Simulation summary

Calculations on GeSnO₂ [P4/nmm, no. 129] (under 8 GPa pressure) with rev-vdW-DF2 yield a volume per atom of 13.9 Å3/atom.

Calculations on InBN₂ [R3m, no. 160] (under 10 GPa pressure) with DFT-PBEsol yield a CBM effective mass of 0.20 m_e.

Calculations on cubic BaTiO3 [Pm-3m] (+3% uniaxial strain along [111], other dimensions held) with DFT-r2SCAN yield a strain energy per atom of 11.64 meV/atom and an applied uniaxial stress (σ > 0 for tension) of 9.903 GPa.

With DFT-r2SCAN, we obtain for VNiSi [F-43m] a volume per atom of 13.5 Å3/atom.

Calculations on HfTiVN₃ [I4mm, no. 107] (-1.2% (001) biaxial strain) with DFT-PBEsol yield a volume per atom of 9.7 Å3/atom.

With DFT-PBEsol, we obtain for ScInAl₂O₆ [R3, no. 146] (-1% (0001) biaxial strain) a calculated minimum direct band gap of 3.619 eV.

Calculations on PdSb₃ [Im3̄, no. 204] with DFT-PBEsol yield a calculated energy gap of 0.00 eV.

Calculations on cubic perovskite PbSnO₃ with DFT-PBEsol (remark: doubtful) yield a hole effective mass (harmonic mean over directions) of 1.470 m_e.

Calculations on ZnCdSeTe [P3m1] with PBEsol+D3(BJ) yield a calculated minimum direct band gap of 0.256 eV.

Calculations on La₂MoSbTe₂ [P4̄m2, no. 115] with DFT-PBE yield a unit-cell parameter a of 4.157 Å, a c of 10.21 Å, a calculated density of 7.064 g/cm3 and a mean nearest-neighbour distance of 3.099 Å.

Calculations on NiCu₂Zn [P4/mmm, no. 123] (uniaxial [110] strain of +0.8%) with DFT-PBE yield an avg. transverse strain ε_T of -0.239 %.

With HSE06@PBE, we obtain for SrPbF₄ [P4/nmm, no. 129] a calculated energy gap of 5.25 eV.

Calculations on Eu₂Ni₂Sn [P4/mbm, no. 127] with PBE+U yield a largest atomic spin magnetic moment of 6.750 μ_B.

With rigid-ion Morse (force field), we obtain for Sc2TiSiO7 [Cm] (-2.4% biaxial strain in the (001) plane) a volume per atom of 12.2 Å3/atom.

With DFT-r2SCAN, we obtain for RuPt [R3̄m, no. 166] (+0.5% (0001) biaxial strain) an out-of-plane strain normal to (0001) of -0.318 %.

With DFT-PBEsol, we obtain for PdPt₃ [Fm3̄m, no. 225] an electronic DOS in a window of about ±0.2 eV centered on the Fermi energy of 0.952 states/eV per atom and an average Fermi velocity of 4.662 10⁵ m/s.

Calculations on KLaSn₂O₆ [Amm2, no. 38] (under 4 GPa pressure) with DFT-PBE yield a unit-cell parameter a of 8.199 Å, a length of lattice vector b of 5.742 Å, a c of 5.742 Å, a calculated density of 6.283 g/cm3, a mean nearest-neighbour distance of 2.191 Å and an avg. NN distance at the Sn site (6 neighbors) of 2.052 Å.

Calculations on InHgO [Cmme, no. 67] (under 9 GPa pressure) with DFT-PBEsol (remark: doubtful) yield an avg. NN distance at the Hg site (2 neighbors) of 2.165 Å.

Calculations on Zr₄CrN₅ [I4/m, no. 87] with DFT-PBEsol yield a magnetic moment per atom of 0.27 μB per atom.

With DFT-PBEsol, we obtain for HfZrO₄ [P4̄m2, no. 115] (uniaxial [001] strain of -2%) an avg. transverse strain ε_T of 0.232 %.

Calculations on Zr₂Ti₂VN₅ [R3̄m, no. 166] with SevenNet-0 (machine-learned potential) yield a formation enthalpy of -1.51 eV/atom.

Calculations on Mg4Al6O12S [I-43m] with DFT-PBE yield a Voigt–Reuss–Hill shear modulus of 42.18 GPa, a VRH-averaged elastic modulus E of 111.0 GPa, an elastic stiffness constant C11 of 142.1 GPa, an elastic stiffness constant C12 of 80.01 GPa and an elastic stiffness constant C44 of 51.82 GPa.

Calculations on Ta₂VC₃ [Immm, no. 71] (+2.4% (001) biaxial strain) with DFT-PBE yield an electronic DOS in a window of about ±0.2 eV centered on the Fermi energy of 0.486 states/eV per atom, a strain energy per atom of 22.75 meV/atom and a half-trace of the in-plane stress tensor (compression negative) of 14.29 GPa.

With Stillinger-Weber (force field), we obtain for 6H-ZnS [P63mc] a volume per atom of 19.7 Å3/atom. As measured, ZnS (10-layer polytype, P63mc) has a volume of 19.76 Å³/atom (diffraction).

With SevenNet-0+D3(BJ) (machine-learned potential), we obtain for Mg3Cd2ZnSe6 [P1] (Cm order with 50% unlike pairs) a volume per atom of 26.3 Å3/atom.

With DFT-PBE, we obtain for HfCr₂N₃ [I4/mmm, no. 139] a calculated density of 8.824 g/cm3, a mean nearest-neighbour distance of 2.065 Å, a unit-cell parameter a of 3.088 Å, a c of 12.80 Å and an avg. NN distance at the Cr site (6 neighbors) of 2.154 Å.

Calculations on PbZrO3 [P4mm] (+1.2% biaxial strain in the (100) plane) with DFT-r2SCAN (remark: doubtful) yield a hole effective mass (harmonic mean over directions) of 0.607 m_e.

Calculations on ZrSi₆C₅Ge₂ [R3m, no. 160] with PET-OMAD-S (machine-learned potential) yield a min. optical phonon freq. at Γ (imag. as negative) of 11.81 1/cm.

Calculations on ZrSe [P6₃/mmc, no. 194] (using the ZrTe cell parameters) with DFT (LDA) yield a min. optical phonon freq. at Γ (imag. as negative) of 117.0 1/cm.

Calculations on Mg₄TiSnO₈ [F4̄3m, no. 216] with DFT-r2SCAN yield a volume per atom of 10.9 Å3/atom.

Calculations on Cr₃TlTe₃ [P6₃/m, no. 176] with DFT (LDA) yield a calculated energy gap of 0.00 eV.

Calculations on HfTi5C3N3 [Cm] (+1.2% biaxial strain in the (100) plane) with DFT-r2SCAN yield a volume per atom of 10.4 Å3/atom.